DFT results

Sc2Th2O7 (space group Fd-3m, No. 227); HSE06; calculated least direct gap 4.79 eV
ZnZrO3 (space group R3c); HSE06; calculated least direct gap 5.53 eV
Li2TiSnO2(AsO4)2 (space group P21/m, No. 11); HSE06; calculated least direct gap 4.77 eV
LaTaO4 (space group Cmc21); HSE06; calculated least direct gap 5.02 eV
cubic perovskite CsSnCl3; r2SCAN; calculated least direct gap 0.99 eV; calculated band gap with spin-orbit coupling 0.63 eV; vs measured: band gap = 2.83 eV (cubic perovskite, powder, 300 K, UV-visible diffuse reflectance)
Na2ScInSe4 (space group P2/m, No. 10); HSE06; calculated least direct gap 1.76 eV; calculated band gap with spin-orbit coupling 1.37 eV
TiVO4 (space group P21/m, No. 11); HSE06; calculated least direct gap 2.70 eV
In2GaAlAs4 (space group Pc, No. 7); HSE06; calculated least direct gap 1.20 eV; calculated band gap with spin-orbit coupling 1.09 eV
CdInF3 (space group Pnma, No. 62); HSE06; calculated least direct gap 3.23 eV; calculated band gap with spin-orbit coupling 3.22 eV
palmierite-type Ba3Nb2O8; PBEsol; calculated least direct gap 4.70 eV
NaBa2Sm3Ag2O10 (space group Amm2); HSE06 (remark: 4f levels left out); calculated least direct gap 2.24 eV; calculated band gap with spin-orbit coupling 2.24 eV
Ca2AgAsSe (space group P63/mmc, No. 194); HSE06; calculated least direct gap 0.99 eV; calculated band gap with spin-orbit coupling 0.91 eV; density 4.65 g/cm³; energy above competing phases 52 meV/atom
Ba3Ga2N4 (space group Pnna); HSE06; calculated least direct gap 2.74 eV
TlErZnS3 (space group R-3m, No. 166); HSE06 (remark: 4f levels left out); calculated least direct gap 2.72 eV; calculated band gap with spin-orbit coupling 1.88 eV
Rh2Ge3Te3 (space group R-3, No. 148); HSE06; calculated least direct gap 0.84 eV
AuGaO2 (space group P63/mmc); HSE06; calculated least direct gap 2.69 eV; calculated band gap with spin-orbit coupling 0.98 eV
LiLu2AgO4 (space group P-3m1, No. 164); HSE06; calculated least direct gap 4.65 eV
KB5C (space group P4mm); HSE06; calculated least direct gap 1.69 eV
ScBO3 (space group C2/c, No. 15); HSE06; calculated least direct gap 6.29 eV
CsMgBi (space group Pnma, No. 62); HSE06; calculated least direct gap 0.62 eV
α-quartz-type GaAsO4 (space group P3121); HSE06; calculated least direct gap 5.49 eV
RbK3Cu4Se4 (space group P-3m1); HSE06; calculated least direct gap 1.37 eV; calculated band gap with spin-orbit coupling 1.33 eV
sulvanite-type Cu3TaSe4; HSE06; calculated least direct gap 2.98 eV; calculated band gap with spin-orbit coupling 2.38 eV; vs measured: band gap = 2.43 eV (powder, optical absorption)
Ba2CdN2 (space group I4/mmm); HSE06; calculated least direct gap 1.20 eV
CeGeAsO6 (space group P312, No. 149); HSE06; calculated least direct gap 3.78 eV; calculated band gap with spin-orbit coupling 3.76 eV; density 5.88 g/cm³; energy above competing phases 33 meV/atom
luzonite Cu3AsS4; r²SCANh; calculated least direct gap 0.91 eV; density 4.52 g/cm³; energy above competing phases -4 meV/atom; vs measured: band gap = 1.2 eV, density = 4.4 g/cm³ (luzonite)
Cu2HgGeTe2Se2 (space group C2, No. 5); HSE06; calculated least direct gap 0.42 eV; calculated band gap with spin-orbit coupling 0.30 eV
ordered Cd0.75Zn0.25Se (space group P-43m, No. 215); HSE06; calculated least direct gap 1.70 eV
Ba5BiMo4O8F21 (space group P1); HSE06; calculated least direct gap 4.73 eV; calculated band gap with spin-orbit coupling 4.69 eV
VS (space group P63/mmc); HSE06; calculated least direct gap 2.71 eV
Er2SiO5 (space group P21/c, No. 14); HSE06 (remark: 4f levels left out); calculated least direct gap 6.73 eV; calculated band gap with spin-orbit coupling 6.51 eV
CaHfTeO6 (space group P312, No. 149); HSE06; calculated least direct gap 4.88 eV